NiB (space group Cmcm), interstitial H by GGA-PBEsol → binding energy of a single interstitial H atom -1.33 eV, ΔV on adding one H atom 3.1 Å3, total magnetic moment of the cell with one extra H atom relative to the pristine cell 0.00 μB
Zr2WTc (space group Fm-3m), (110) surface by r2SCAN+rVV10 → workfunction 4.44 eV
hexagonal NbSnS2 (space group P-6m2), (0001) surface plane by r²SCAN → surface energy 0.03 J/m²
Si: silicon with 1 N and 2 Si added, structure b1c97a by PBEsol → E − E_start -0.33 eV
rhombohedral Y4Ba3O9 (space group R3) by r²SCAN → shear modulus μ 50 GPa, elastic modulus 129 GPa
trigonal Ti2PbO6 (space group P-31m) by r2SCAN+rVV10 → formation energy per atom -2.58 eV/atom
SrIF (space group R-3m) by DD-r2SCANH with spin-orbit coupling → minimum direct energy gap less the fundamental gap with the dielectric-dependent hybrid DD-r²SCANH 0.02 eV
tetragonal In5Hg5Sb6Te4 (space group P-4m2), (001) surface plane by GGA-PBE → workfunction 5.02 eV
hcp Ag, (10-11) surface plane by r²SCAN → workfunction 4.23 eV [experiment: Ag (Fm-3m): work function = 4.3 eV (approximate)]
anatase-type SnO2 (space group I41/amd) by r²SCAN → theoretical density 6.13 g/cm3, E_hull (compound itself excluded from the hull) 86 meV atom⁻¹, atomisation energy per atom 4.76 eV/atom [experiment: SnO2 (P42/mnm): cohesive energy = 1381.1 kJ/mol, or 4.7714 eV per atom (enthalpy of atomisation at 298.15 K); SnO2 (cassiterite, tetragonal, P42/mnm): density = 6.992 g/cm³ (X-ray)]
Li paired with O in Al4Ga14In18N36 of 10 nm thickness by HSE06 configuration-coordinate curves → electron capture barrier 0.0638 eV
cubic CaF2 (space group Fm-3m) by PBEsol ΔSCF, scaled to measurement → E_abs(Ce³⁺, lowest 4f→5d) 4.00 eV, 5d-to-4f radiative transition energy of trivalent cerium 3.91 eV
ScMo6S8 (space group R-3) by r²SCAN → theoretical density 5.47 g/cm3, atomisation energy per atom 5.08 eV/atom, Fermi-level density of states 0.323 per eV per atom
rhombohedral GaPrO3 (space group R-3c), ion: O, by: vacancy, directions: 3 by r2SCAN (on a learned potential's structures, which DFT didn't relax again where its forces were small, with any size correction from that potential's own relaxations) → 3D O vacancy migration barrier 0.45 eV
pirquitasite (SnZnAg2S4) (space group I-4) by a fit to the RPA's screening (on r2SCAN's bands) → screening wave vector 1.24 Å⁻¹
LuCuGa3 (space group Cmcm) by r²SCAN → net spin moment 0.00 μ_B/atom